* Zn3SSeTe in P3m1, trigonal, -3% biaxial strain in the (11-20) plane: SevenNet-l3i5 (machine-learned potential) strain energy per atom 11.01 meV/atom, mean in-plane stress (negative in compression) -2.377 GPa
* Zn4Te3O in Cm: MACE-MPA-0 (machine-learned potential) formation enthalpy -0.59 eV atom⁻¹
* WC-type NbN in P-6m2: DFT-LDA average volume per atom 10.5 Å³ per atom; vs observed: volume = 10.44 Å³/atom (diffraction)
* Sn4C3Ge in R3m, rhombohedral: DFT-LDA electronic density of states near the Fermi level (within about 0.2 eV) 0.152 states/eV per atom
* Cu3Zn2Al in P4/mmm: PET-OMat-S (machine-learned potential) B_0 117 GPa
* vacancy-ordered double perovskite Rb2WCl6 in Fm-3m, -1% biaxial strain in the (111) plane: revPBE average volume per atom 31.7 Å³ per atom; vs observed: unstrained Rb2WCl6 (Fm-3m): volume = 27.42 Å³/atom (293 K, diffraction)
* cubic perovskite BaLiF3: HSE06@PBE computed E_g 8.88 eV; vs observed: band gap = 9.8 eV
* galena (PbS) in Fm-3m: LDA (VWN) computed E_g 0.31 eV; vs observed: band gap = 0.4 eV (galena)
* Ni2CuAl3 in P4mm, +0.8% uniaxial strain along [001]: MACE-MPA-0 (machine-learned potential) strain energy per atom 0.305 meV/atom, uniaxial tensile stress (negative in compression) 0.960 GPa
* AlNi4Ti in F-43m, cubic: GGA-PBEsol formation enthalpy -0.43 eV atom⁻¹
* GaTe, freestanding sheet, on the lattice of GaSe: r²SCAN+rVV10 computed direct band gap 2.727 eV
* Zn2EuCSe in P3m1, trigonal, -2% biaxial strain in the (0001) plane: GGA-PBE maximum atom-resolved spin moment 6.564 μ_B, strain energy per atom 6.484 meV/atom, mean in-plane stress (negative in compression) -2.854 GPa
* Ni3Fe in R-3m, +1% biaxial strain in the (11-20) plane: GGA-PBEsol average volume per atom 10.7 Å³ per atom; vs observed: unstrained Ni3Fe (Pm-3m): volume = 11.14 Å³/atom (diffraction)
* vacancy-ordered double perovskite SnRb2Br6 in Fm-3m, cubic, at 2 GPa: GGA-PBEsol average volume per atom 30.0 Å³ per atom
* La2Pd4Ga3Al3 in P6/mmm, +1% biaxial strain in the (10-10) plane: GGA-PBE electronic density of states near the Fermi level (within about 0.4 eV) 0.440 states/eV per atom, strain energy per atom 2.154 meV/atom, mean in-plane stress (negative in compression) 1.776 GPa
* rhombohedral TiBaO3, +0.8% biaxial strain in the (10-10) plane: CHGNet 0.3.0+D3(BJ) (machine-learned potential) strain energy per atom 0.508 meV/atom, mean in-plane stress (negative in compression) 0.657 GPa
* Al4GaYN6 in Cm, monoclinic, +1% biaxial strain in the (001) plane, other dimensions held: GGA-PBE strain energy per atom 2.855 meV/atom, mean in-plane stress (negative in compression) 3.880 GPa
* In4AsN3 in P-43m, cubic, +1.5% uniaxial strain along [111]: PBE+SOC computed E_g 0.00 eV
* orthorhombic perovskite ZrBaS3, +2% biaxial strain in the (100) plane: r²SCAN (remark: doubtful) static k value 32.7; vs observed: unstrained ZrBaS3 (distorted perovskite (GdFeO3 type), Pnma): static permittivity = 80 (single crystal, impedance spectroscopy)
* NiCo3Fe2 in P3m1, trigonal: DFT-LDA (remark: doubtful: it includes the strain energy of another functional's geometry) formation enthalpy 0.12 eV atom⁻¹
* HgZn2Te3 in P3m1: GGA-PBEsol formation enthalpy -0.28 eV atom⁻¹
* K2AgInCl6 in Fm-3m: DFT-LDA average volume per atom 25.6 Å³ per atom
* PtHfS4 in P2/m, monoclinic, +2% uniaxial strain along [100]: PBE+D3(BJ) strain energy per atom 0.733 meV/atom, uniaxial tensile stress (negative in compression) 0.683 GPa
* TaW4C5 in P-6m2, +4.5% biaxial strain in the (0001) plane: GGA-PBEsol unit-cell parameter a 3.053 angstrom, lattice parameter c 13.99 angstrom, crystallographic density D_x 14.36 g cm⁻³, mean nearest-neighbor separation 2.237 angstrom, minimum distance from W to its nearest neighbors 2.216 angstrom, longest W–neighbour distance in the first coordination sphere 2.254 angstrom
* Zn2PbPAs in P4mm, tetragonal: PET-OMAD-S (machine-learned potential) average volume per atom 22.9 Å³ per atom
* Zr3HfO8 in P4/mmm, at 6 GPa: DFT-LDA average volume per atom 10.3 Å³ per atom
* rocksalt AlN: HSE03 computed E_g 5.65 eV; vs observed: AlN (hexagonal, P63mc): band gap = 6.28 eV (0 K)
* ordered In0.6Al0.4Sb in C2, monoclinic: r²SCAN formation enthalpy -0.25 eV atom⁻¹
* GaCuS2 in R3m, rhombohedral: GGA-PBE crystallographic density D_x 4.587 g cm⁻³, mean nearest-neighbor separation 2.337 angstrom, unit-cell parameter a 3.744 angstrom, lattice parameter c 17.66 angstrom, shortest interatomic distance involving Cu 2.301 angstrom; vs observed: GaCuS2 (chalcopyrite, I-42d): density = 4.35 g/cm³
* ordered Cd1.5Zn1.5Ga in Amm2, orthorhombic: MACE-MPA-0 (machine-learned potential) (remark: without LO-TO splitting) maximum zone-center phonon frequency (no LO-TO splitting) 170 cm⁻¹
* PtSiCSn in P3m1, trigonal: DFT-LDA (remark: doubtful: it includes the strain energy of another functional's geometry) formation enthalpy 0.14 eV atom⁻¹
* ordered Ge0.625Si0.375 in Cm, monoclinic, -2% uniaxial strain along [010]: mBJ (remark: doubtful: the k-points may have missed a band edge, or a crossing of bands) computed E_g 0.64 eV